{"formula": "In2Ni3W", "sg": "P4/mmm, #123", "xc": "HSE", "density of electronic states g(E) within roughly 0.2 eV on either side of the Fermi level [states/eV per atom]": 0.445}
{"formula": "Cu2GaScTe4", "sg": "I-4, #82", "xc": "HSE", "calculated band gap E_g [eV]": 1.45}
{"formula": "MgRhZnGa", "sg": "F-43m", "xc": "DFT-LDA", "density of electronic states g(E) within roughly 0.2 eV on either side of the Fermi level [states/eV per atom]": 0.369, "Fermi-surface average of v_F [10⁵ m/s]": 8.303}
{"formula": "AsIn4N3", "sg": "Pmm2, #25", "xc": "r2SCAN+SOC", "calculated band gap E_g [eV]": 0.00}
{"formula": "ordered Ge0.5Si2.5C", "sg": "P3m1, #156", "xc": "r²SCAN", "formation energy from the elements [eV atom⁻¹]": 0.36}
{"formula": "Hf3N4W", "sg": "Cmmm, #65", "xc": "MACE-MPA-0 (machine-learned potential)", "volume per atom [A^3/atom]": 11.3}
{"formula": "wurtzite cadmium monosulfide", "case": "[0001], [1-100] shear strain component = +2.25%", "xc": "r²SCAN", "elastic strain energy [meV per atom]": 0.589, "shear stress τ [GPa]": 0.329}
{"formula": "KRbSe", "sg": "F-43m, #216", "xc": "DD-RSH-CAM", "calculated band gap E_g [eV]": 3.93}
{"formula": "AsFr4PZn", "sg": "R3m, #160", "xc": "r²SCAN", "electron effective mass [m0]": 0.23}
{"formula": "CrTa3", "sg": "P4/mmm, #123", "case": "+1% biaxial strain parallel to (100)", "xc": "r²SCAN", "density of electronic states g(E) within roughly 0.2 eV on either side of the Fermi level [states/eV per atom]": 1.183, "Fermi-surface average of v_F [10⁵ m/s]": 4.275, "elastic strain energy [meV per atom]": 1.775, "average in-plane normal stress (+ tensile, − compressive) [GPa]": 2.075}
{"formula": "Rb2HfIBr5", "sg": "I4mm", "case": "+1.5% shear strain between [110] and [001]", "xc": "GGA-PBEsol", "average electronic part of the relative permittivity": 3.669, "orientationally averaged refractive index in the long-wavelength limit": 1.915}
{"formula": "BaSc2SrTe6", "sg": "Cm, #8", "xc": "optB88-vdW", "formation energy from the elements [eV atom⁻¹]": -1.32}
{"formula": "Al4P3As", "sg": "P-4m2", "case": "+1.6% uniaxial strain along [100]", "xc": "GGA-PBEsol", "remark": "without LO-TO splitting", "top zone-centre optical mode [cm⁻¹]": 451}
{"formula": "BaP2O6", "sg": "P-31m", "case": "on the lattice of RaP2O6", "xc": "DSH", "calculated band gap E_g [eV]": 7.99}
{"formula": "BiMg3N", "sg": "Pm-3m, #221", "xc": "GAM", "remark": "without LO-TO splitting", "top zone-centre optical mode [cm⁻¹]": 326}
{"formula": "CoNi2Pt", "sg": "P4/mmm, #123", "xc": "MACE-MPA-0 (machine-learned potential)", "formation energy from the elements [eV atom⁻¹]": -0.05}
{"formula": "BrH2La", "sg": "R-3m, #166", "xc": "DFT-LDA", "calculated lowest direct bandgap [eV]": 2.616}
{"formula": "gray elemental selenium", "xc": "HSE06+D3(BJ)", "calculated lowest direct bandgap [eV]": 1.697, "measured": "smallest direct gap 1.95 eV (at an unstated temperature)"}
{"formula": "Ag2HfPt", "sg": "I4/mmm, #139", "case": "with the lattice vectors of HfPtPd2", "xc": "GGA-PBEsol", "ρ_0λ within the basal plane [10⁻¹⁶ Ω m²]": 11.41, "c-axis resistivity–mean free path product [10⁻¹⁶ Ω m²]": 39.64}
{"formula": "lanthanum orthotantalate", "sg": "Cmc2_1, #36", "case": "-1.5% biaxial strain parallel to (100)", "xc": "PET-MAD-S 1.6 (machine-learned potential)", "remark": "without LO-TO splitting", "top zone-centre optical mode [cm⁻¹]": 817, "measured": "unstrained LaTaO4 (P21/c): highest zone-centre phonon 832 cm⁻¹ (polycrystal, 97.5% dense, infrared reflectivity fit)"}
{"formula": "CdSnTe4Zn2", "sg": "C2/m, #12", "case": "+1% biaxial strain parallel to (010)", "xc": "r²SCAN", "calculated band gap E_g [eV]": 0.00}
{"formula": "MgTi2", "sg": "Cmcm, #63", "xc": "r²SCAN", "minimum optical phonon frequency ω_min at the Γ point (imaginary modes negative) [cm⁻¹]": -74.60}
{"formula": "isoferroplatinum (FePt3)", "xc": "DFT-LDA", "density of electronic states g(E) within roughly 0.4 eV on either side of the Fermi level [states/eV per atom]": 1.185, "spin polarization near the Fermi level [%]": -39.04, "highest spin moment of any atom [μ_B]": 3.097, "measured": "ordered moment 3.3 μB (Cu3Au type, for Fe, atomically ordered, neutron diffraction)"}
{"formula": "Ir2Y2Zn", "sg": "Immm, #71", "xc": "HSE", "calculated band gap E_g [eV]": 0.00}
{"formula": "A15 SnV3", "case": "+1% (001) biaxial strain, out-of-plane dimension fixed", "xc": "HSE", "calculated band gap E_g [eV]": 0.00, "measured": "unstrained SnV3 (Pm-3n): band gap 0 eV (a metal, no gap)"}
{"formula": "SSe3Sn5Te", "sg": "R3m, #160", "case": "-0.75% [0001] uniaxial strain", "xc": "SevenNet-l3i5 (machine-learned potential)", "volume per atom [A^3/atom]": 28.4}
{"formula": "HfVAl2", "sg": "P4/mmm", "xc": "HSE", "remark": "without LO-TO splitting", "top zone-centre optical mode [cm⁻¹]": 331}
{"formula": "Hf2CSn", "sg": "R3m", "xc": "r²SCAN", "density of electronic states g(E) within roughly 0.2 eV on either side of the Fermi level [states/eV per atom]": 0.331, "Fermi-surface average of v_F [10⁵ m/s]": 6.721, "isotropically averaged Drude plasma energy [eV]": 5.257, "bare in-plane plasma frequency ω_p,ab [eV]": 6.061, "intraband plasma energy for polarisation parallel to the c axis [eV]": 3.074, "⟨ρλ⟩ (orientational average) [10⁻¹⁶ Ω m²]": 14.72}
{"formula": "In2PdZn3Zr2", "sg": "P-4m2, #115", "case": "with the lattice vectors of Zr2PdCu3In2", "xc": "SCAN+rVV10", "density of electronic states g(E) within roughly 0.2 eV on either side of the Fermi level [states/eV per atom]": 0.379}
{"formula": "Hf2S10Sn3", "sg": "P-3m1, #164", "case": "[11-20], [0001] shear strain component = +3.6%", "xc": "MACE-MPA-0+D3(BJ) (machine-learned potential)", "minimum optical phonon frequency ω_min at the Γ point (imaginary modes negative) [cm⁻¹]": 12.83}
{"formula": "BiInO2S", "sg": "P4mm, #99", "xc": "DFT-LDA", "calculated lowest direct bandgap [eV]": 2.130}
{"formula": "MgZn2Cd4O7", "sg": "Imm2", "xc": "r²SCAN", "m_h* (harmonic average over directions) [m0]": 0.413, "maximum zone-centre vibrational frequency of the computational cell [cm⁻¹]": 560.3, "E_mix (ref. MgZn6O7 and MgCd6O7, both Imm2) [meV per atom]": 9.626}